[PET-OMat-S (machine-learned potential)] tetragonal SrCaRu2O6 [I-42m, #121], +3% [110] uniaxial strain: atomic volume = 12.2 A^3/atom
[PET-OMAD-S (machine-learned potential)] orthorhombic HfTa2C3 [Immm, #71]: atomic volume = 11.3 A^3/atom
[PET-OMAD-S (machine-learned potential)] orthorhombic AgInSeTe [I212121, #24], under biaxial strain of -2.4% in the (001) plane: atomic volume = 29.7 A^3/atom
[rev-vdW-DF2] α-Bi2SeO5: atomic volume = 16.1 A^3/atom; vs experimental value: volume 15.91 Å³/atom (293 K, diffraction)
[LDA] monoclinic CdMg5Te6 [C2, #5], +1% [010] uniaxial strain: atomic volume = 25.8 A^3/atom
[SevenNet-0 (machine-learned potential)] Au2Pb [Fd-3m]: atomic volume = 22.3 A^3/atom; vs experimental value: volume 20.75 Å³/atom (diffraction)
[vdW-DF-C09] cubic HfO2: atomic volume = 10.7 A^3/atom; vs experimental value: volume 11.15 Å³/atom (diffraction)
[vdW-DF] AgLuS2 [R-3m]: atomic volume = 22.2 A^3/atom
[PBE+D3(BJ)] BiLaO3 [Pmm2]: atomic volume = 18.2 A^3/atom
[rev-vdW-DF2] tetragonal Au2ClI [P4mm, #99]: atomic volume = 26.1 A^3/atom
[PBE] tetragonal PbHfO3 [I4/m, #87]: atomic volume = 17.6 A^3/atom; vs experimental value: PbHfO3 (Pbam): volume 14.12 Å³/atom (diffraction)
[PBEsol] Sn2GeTe3 [P-3m1]: atomic volume = 29.3 A^3/atom
[SevenNet-0+D3(BJ) (machine-learned potential)] hexagonal MoCrS4 [P-6m2, #187], under biaxial strain of -1.2% in the (0001) plane: atomic volume = 16.1 A^3/atom
[MACE-MPA-0 (machine-learned potential)] tetragonal VO [I4/mmm, #139], at a pressure of 4 GPa: atomic volume = 10.7 A^3/atom; vs experimental value: VO (Fm-3m) at ambient pressure: volume 8.57 Å³/atom (diffraction)
[PET-OMAD-S (machine-learned potential)] rhombohedral Ga6AlAs7 [R3m, #160], -3% [1-100] uniaxial strain: atomic volume = 22.4 A^3/atom
[r2SCAN] hexagonal Ta4WN5 [P-6m2, #187]: atomic volume = 10.7 A^3/atom
[PBE] orthorhombic TaNbAsP [Imm2, #44], under biaxial strain of +1.6% in the (001) plane: atomic volume = 17.1 A^3/atom
[PBEsol] monoclinic Ge3Si3N8 [C2, #5], -1.5% [001] uniaxial strain: atomic volume = 10.5 A^3/atom
[PBE] tetragonal CaPbHf2O6 [P4/mmm, #123]: atomic volume = 14.2 A^3/atom
[r2SCAN] orthorhombic PSbO4 [Cmmm, #65]: atomic volume = 10.7 A^3/atom
[PET-OMat-S+D3(BJ) (machine-learned potential)] trigonal AlB5N6 [P3m1, #156]: atomic volume = 6.6 A^3/atom
[PBE+D3(BJ)] orthorhombic AuInF4 [Cmmm, #65]: atomic volume = 17.4 A^3/atom
[GFN1-xTB (tight binding)] GeSi4 [R3m], +1% biaxial strain in the (10-10) plane: atomic volume = 22.7 A^3/atom
[PBEsol] trigonal Sn4SiGe3 [P3m1, #156], under biaxial strain of +3% in the (0001) plane: atomic volume = 29.4 A^3/atom
[PBE] trigonal Sn3Ge3Si2 [P3m1, #156]: atomic volume = 27.3 A^3/atom
[PBE] Ba2AlTaO6 [P4/mmm]: atomic volume = 13.3 A^3/atom
[r2SCAN] B2 ScAg [Pm-3m, #221]: atomic volume = 20.0 A^3/atom; vs experimental value: volume 19.86 Å³/atom (diffraction)
[r2SCAN] WTa3O8 [Cm], at 6 GPa: atomic volume = 12.9 A^3/atom
[PBEsol] polar orthorhombic ZrO2, +1.2% [001] uniaxial strain: atomic volume = 11.3 A^3/atom; vs experimental value: unstrained ZrO2 (Pca21): volume 11.28 Å³/atom (diffraction)
[PBE] tetragonal Cu4HfS4 [I-42m, #121]: atomic volume = 18.7 A^3/atom
[PBE] monoclinic Tb4Fe3B6 [C2/m, #12]: atomic volume = 13.8 A^3/atom
[r²SCAN+D4] hexagonal BP [P63mc, #186], at a pressure of 10 GPa: atomic volume = 11.0 A^3/atom; vs experimental value: BP (F-43m) at ambient pressure: volume 11.77 Å³/atom (diffraction)